DFT results

Within r2SCAN, 3R-CaSi2 (initial space group R-3m, form 1) is found to have a DOS near E_F (about ±0.2 eV) of 0.186 states/eV per atom and an average Fermi velocity of 4.034 10⁵ m/s.

Lu2RhCoC2 in Pmmm (+1.5% biaxial strain in the (100) plane) was studied in PET-OMat-S (machine-learned potential), where its mean atomic volume equals 15.3 Å3/atom.

When AlN (F-43m) is measured, the highest zone-centre phonon is 646 cm⁻¹ (film, infrared spectroscopic ellipsometry). Within PBE, 2H-AlN (remark: without LO-TO splitting) is found to have a maximum zone-center phonon frequency (no LO-TO splitting) of 706 cm⁻¹.

Within r2SCAN, In2S3 in R-3 is found to have a lowest Γ-point phonon frequency excluding acoustic modes (imaginary reported as negative) of 64.30 cm⁻¹.

Within rev-vdW-DF2, MnPS3 in C2/m is found to have a mean atomic volume of 19.9 Å3/atom.

Within PBE, LaAgPbSb in P4/nmm is found to have a theoretical energy gap of 0.00 eV.

Within PBE, YFe2 in P63/mmc (no spin) (remark: doubtful: it includes the strain energy of another functional's geometry) is found to have an energy relative to the ferromagnetically initialized state of 198.0 meV per Fe atom.

Within PBEsol, HfTiN2 in P-6m2 (-1% [1-100] uniaxial strain) is found to have an average transverse strain of 0.215 %.